Computed values

Crystal & Space group & Case & observed & Functional & Average volume per atom [Å3/atom] \\
\hline
BaCu$_2$O$_2$ & I4$_1$/amd & - & volume = 16.48 Å³/atom (diffraction) & SevenNet-l3i5 (machine-learned potential) & 17.0 \\
InGaAs$_2$ & Pmn2$_1$ & - & - & PET-OMat-S (machine-learned potential) & 26.6 \\
NbMoN$_2$ & Pmm2 & - & - & revTPSS & 10.5 \\
LiInTe$_2$ & I4/mcm & - & - & PBE & 29.7 \\
wurtzite AlP & - & biaxial ε$_∥$ = +2%, (0001) plane & - & PBEsol & 21.0 \\
ZrTiSi$_4$ & C2/m & - & - & PBEsol & 15.1 \\
InAl$_2$As$_2$Sb & P3m1 & - & - & PBE & 27.5 \\
TaVCN & R3m & - & - & PET-OMat-S (machine-learned potential) & 10.1 \\
InAlO$_3$ & R3c & biaxial ε$_∥$ = +3%, (0001) plane & - & SevenNet-l3i5 (machine-learned potential) & 11.0 \\
WMoRu$_6$ & P-6m2 & biaxial ε$_∥$ = +2%, (0001) plane & - & PBEsol & 14.2 \\
Sb$_4$SSe$_2$Te$_3$ & Cm & biaxial ε$_∥$ = -2%, (001) plane & - & PET-OMAD-S+D3(BJ) (machine-learned potential) & 26.4 \\
cubic ZrN & - & - & volume = 11.99 Å³/atom (diffraction) & PW91 & 12.2 \\
high quartz (SiO$_2$) & - & biaxial ε$_∥$ = +1%, (0001) plane & unstrained SiO2 (P6222): volume = 13.23 Å³/atom (diffraction) & non-SCC DFTB (tight binding) & 13.1 \\
CaZnAsI & Pmm2 & - & - & PBE+D3(BJ) & 34.2 \\
SrHfBi2Sb2 & Aem2 & +3% biaxial strain in the (100) plane & - & PBEsol & 30.1 \\
MgCu2ZnO4 & Pmmm & - & - & MACE-MPA-0 (machine-learned potential) & 9.7 \\
wurtzite AlAs & P63mc & +2% biaxial strain in the (0001) plane & unstrained AlAs (F-43m): volume = 22.67 Å³/atom (diffraction) & revPBE+D3(BJ) & 22.9 \\
Co2C & Pnnm & +2.4% biaxial strain in the (001) plane & unstrained Co2C (Pnnm): volume = 9.38 Å³/atom (diffraction) & PBE & 9.4 \\
InSn & P6$_3$/mmc & biaxial ε$_∥$ = +1%, (11-20) plane & - & PBEsol & 28.3 \\
CaCuP & P6$_3$/mmc & biaxial ε$_∥$ = +0.75%, (0001) plane & - & r2SCAN & 18.6 \\
Ca$_4$SnPbO$_8$ & P2/m & biaxial ε$_∥$ = -3%, (100) plane & - & PBE & 13.3 \\
orthorhombic PtSi & Pnma & +1% uniaxial strain along [100] & unstrained PtSi (Pnma): volume = 14.79 Å³/atom (diffraction) & PBE & 15.4 \\
ZrMoSi & P-62m & - & - & PBEsol & 16.4 \\
Zn$_2$SSe & P3m1 & - & - & PBE & 21.9 \\